{"formula": "ScVGe", "sg": "I4/mmm", "xc": "r2SCAN", "total magnetic moment per atom [μ_B/atom]": 0.0}
{"formula": "Cl₂Gd₂Ge", "sg": "P-3m1", "xc": "r2SCAN+rVV10", "total magnetic moment per atom [μ_B/atom]": 0.0}
{"formula": "Ba₃Fe₂O₉Pb", "sg": "P-3m1", "xc": "r2SCAN+U", "total magnetic moment per atom [μ_B/atom]": 0.5}
{"formula": "HgI₃Mn", "sg": "P-1", "xc": "r2SCAN+U+rVV10", "total magnetic moment per atom [μ_B/atom]": 0.0}
{"formula": "B₄Ni₇O₁₆U", "sg": "Pnnm", "xc": "r2SCAN+U", "total magnetic moment per atom [μ_B/atom]": 0.0}
{"formula": "IrO2", "sg": "P42/mnm", "xc": "r2SCAN", "total magnetic moment per atom [μ_B/atom]": 0.0}
{"formula": "CrF₆Rb₂Tl", "sg": "Fm-3m", "xc": "r2SCAN+U", "total magnetic moment per atom [μ_B/atom]": 0.0}
{"formula": "Ba₆NOP₂", "sg": "C2/m", "xc": "r2SCAN+rVV10", "total magnetic moment per atom [μ_B/atom]": 0.0}
{"formula": "CoPt₃", "sg": "P6₃/mmc", "xc": "r2SCAN", "total magnetic moment per atom [μ_B/atom]": 0.8, "expt.": "Co0.25Pt0.75 (Pm-3m): saturation moment per atom 0.7 μB"}
{"formula": "Mn₄P₂Y", "sg": "P4₂/mnm", "xc": "r2SCAN", "total magnetic moment per atom [μ_B/atom]": 0.0}
{"formula": "NiO₂Rh", "sg": "R-3m", "xc": "r2SCAN+U", "total magnetic moment per atom [μ_B/atom]": 0.1}
{"formula": "La₃SrZn₄", "sg": "P4/mmm", "xc": "r2SCAN", "total magnetic moment per atom [μ_B/atom]": 0.0}
{"formula": "Ca₂MnO₆Pt", "sg": "C2/m", "xc": "r2SCAN+U", "total magnetic moment per atom [μ_B/atom]": 0.0}
{"formula": "BeCsGdTe₃", "sg": "Cmcm", "xc": "r2SCAN+rVV10", "total magnetic moment per atom [μ_B/atom]": 0.0}
{"formula": "gadolinium ferrite", "sg": "Pnma", "xc": "r2SCAN+U", "total magnetic moment per atom [μ_B/atom]": 0.0, "expt.": "saturation moment per atom 0.0098 μB (orthoferrite, in a saturating field, weak ferromagnetic moment of canted antiferromagnet)"}
{"formula": "Ni₂ScTe₃", "sg": "P2₁/m", "xc": "r2SCAN+rVV10", "total magnetic moment per atom [μ_B/atom]": 0.0}
{"formula": "HgTe₄V₂", "sg": "C2/m", "xc": "r2SCAN+rVV10", "total magnetic moment per atom [μ_B/atom]": 0.0}
{"formula": "B₂Mn₂Y", "sg": "C2/c", "xc": "r2SCAN", "total magnetic moment per atom [μ_B/atom]": 1.0}
{"formula": "Fe₄Ni₃Pt₄", "sg": "Immm", "xc": "r2SCAN", "total magnetic moment per atom [μ_B/atom]": 1.5}
{"formula": "Co₅Ge₃La", "sg": "Cmcm", "xc": "r2SCAN", "total magnetic moment per atom [μ_B/atom]": 0.0}
{"formula": "Sr12Zn5In", "sg": "Immm", "xc": "r2SCAN", "total magnetic moment per atom [μ_B/atom]": 0.0}
{"formula": "BaNb₁₀O₁₉Si", "sg": "P6₃", "xc": "r2SCAN", "total magnetic moment per atom [μ_B/atom]": 0.0}
{"formula": "FeGa₂Ir₄Ni", "sg": "P4/mmm", "xc": "r2SCAN", "total magnetic moment per atom [μ_B/atom]": 0.8}
{"formula": "Fe6CoRh5", "sg": "Immm", "xc": "r2SCAN", "total magnetic moment per atom [μ_B/atom]": 2.2}